Computed values

[PBE0] CuIn₃Sb₂S₂ (space group #115) (remark: doubtful: the run may have ended in a false, metastable or unconverged electronic or spin state): calculated bandgap = 0.00 eV
[r²SCAN+rVV10] C₆H₁₂O₆Re₂S₂ (space group #2), at 4 GPa: calculated bandgap = 2.17 eV
[r2SCAN meta-GGA] Cs3ClBr2 (space group P-3m1): calculated bandgap = 5.00 eV
[DFT-LDA] Ca₃Cu₂O₄Cl₂ (space group #139), +2% biaxial strain in the (100) plane: calculated bandgap = 0.00 eV; vs expt.: unstrained Ca3Cu2O4Cl2 (I4/mmm): band gap 1.4 eV (single crystal, 77 K, scanning tunnelling spectroscopy)